Calculated properties

calcium beryllium phosphide CaBe2P2 (P-3m1, #164) by GW (G0W0 from r2SCAN) => theoretical bandgap 1.7 eV
calcium nickel germanide Ca2NiGe (R3m, #160) by HSE06 => theoretical bandgap 0.0 eV
bulk Janus 3R-molybdenum sulfide selenide by GW (G0W0 from r2SCAN) => theoretical bandgap 1.3 eV [experiment: MoSeS (P3m1): optical gap = 1.78 eV (film, 1 layer, 0 K, photoluminescence of the neutral exciton)]
RbSc(SeO4)2 (P-3, #147) by HSE06 => theoretical bandgap 6.3 eV
rubidium promethium holmium telluride Rb3Pm2HoTe6 (C2/m, #12) by HSE06 (remark: 4f levels left out) => theoretical bandgap 1.9 eV
BiFe2Si2O9 (P1, #1) by HSE06 => theoretical bandgap 2.1 eV
NaBaB5O9 (P21/c, #14) by HSE06 => theoretical bandgap 6.7 eV
LaCuC (C2/m) by HSE06 => theoretical bandgap 0.0 eV
tungsten manganese boride W2MnB2 (P4/mbm, #127) by r2SCAN => theoretical bandgap 0.0 eV
Sn(OH)Br (C2/m, #12) by HSE06 => theoretical bandgap 2.8 eV
thallium zinc gallium oxide TlZn3GaO6 (R3m, #160) by HSE06 => theoretical bandgap 2.0 eV
rubidium potassium nickel fluoride Rb2KNi2F7 (I4/mmm, #139) by HSE06 => theoretical bandgap 6.3 eV
RbBe2B2O4(BO3) (Pmn21, #31) by HSE06 => theoretical bandgap 6.7 eV
thallium actinium oxide TlAc3O3 (C2/m, #12) by HSE06 => theoretical bandgap 0.0 eV
Ba3Pu2O5S2 (I4/mmm, #139) by HSE06 => theoretical bandgap 3.1 eV
Ti5Nb2Mo4 (P-1) by r2SCAN => theoretical bandgap 0.0 eV